Within PBE0@PBE, a ZnMgO<sub>2</sub>(100) slab [#31] (9.9 Å film) is found to have a computed minimum direct energy gap of 4.576 eV. In experiments on ZnMgO2 (alloy, P63mc), the band gap is 4.5 eV (film). A neutral Se-on-S antisite (site 3 of 3) in Mo4Se4TeS3 [Cm] (24-atom cell, from the pure elements) was studied in PBE+D3(BJ), where its defect formation enthalpy ΔH<sub>f</sub> equals 0.53 eV. Tin-site indium (next to 2 S and 4 Se) in a sheet of Sn<sub>2</sub>GeSSe<sub>5</sub> (7.14% In) was studied in PBE (remark: doubtful), where its total spin magnetic moment of the cell equals 0.114 μB and its maximum spin magnetic moment on a single atom equals 0.009 μB. a PtGe<sub>2</sub>(100) slab [#58] (11.6 Å film) was studied in RPBE, where its workfunction equals 4.51 eV. Within PBE, a substitutional magnesium dopant in alpha-Ga (1 in 32) (remark: doubtful) is found to have a ΔE<sub>sub</sub> of 0.07 eV. Zn substituting for Al in InGa2AlO6 [R3] (1 in 4) was studied in PET-OMat-S (machine-learned potential), where its ΔE<sub>sub</sub> equals 4.74 eV. SnTaS<sub>2</sub>Se<sub>2</sub> [#156] was studied in PBE+D3(BJ), where its heat of formation equals -0.65 eV atom⁻¹. CdTe was studied in PBEsol+D3(BJ), where its computed band-gap energy equals 0.78 eV. Experimentally, it has a band gap of 1.45 eV (cubic). a LiNbO3-type OsLiO<sub>3</sub>(11-20) slab [#161] (5.0 Å film) was studied in PBE (remark: doubtful: it includes the strain energy of another functional's geometry), where its surface energy equals 1.18 J m⁻². a Cu<sub>2</sub>Mn(0001) slab [#164] (6.2 Å film) was studied in LDA (remark: doubtful), where its mean density of states in a window of roughly ±0.2 eV centred on E<sub>F</sub> equals 1.386 states/eV per atom. Tellurium-site phosphorus in wurtzite MgTe [#186] (under -0.75% of biaxial strain in the (0001) plane, 12.5% P) was studied in HSE03, where its computed max. energy gap near E<sub>F</sub> equals 2.754 eV and its computed energy gap between occupied and unoccupied states equals 0.000 eV. Experiment gives undoped MgTe (β, wurtzite, P63mc) a band gap of 3.49 eV (direct). Nb<sub>4</sub>ScLaK<sub>2</sub>O<sub>12</sub> [#139] was studied in PBEsol, where its mean density of states in a window of roughly ±0.4 eV centred on E<sub>F</sub> equals 0.396 states/eV per atom. Within PBE, Ti<sub>3</sub>ZrO<sub>8</sub> [#65] is found to have a V/N of 11.2 Å³/atom. Within PBE, the neutral chlorine vacancy (site 1 of 2) in RbCsO<sub>6</sub>Cl<sub>2</sub> [#160] (30-atom cell) is found to have a mean outward NN displacement Δr around the defect of -0.461 Å and a largest atomic shift in the host crystal of 1.352 Å. Within PBE, the (001) surface of NbH [I4/mmm] (7.9 Å film) is found to have a workfunction of 3.66 eV. Within BLYP, Sr2CuO3 [Immm] is found to have a mean density of states in a window of roughly ±0.2 eV centred on E<sub>F</sub> of 0.121 states/eV per atom.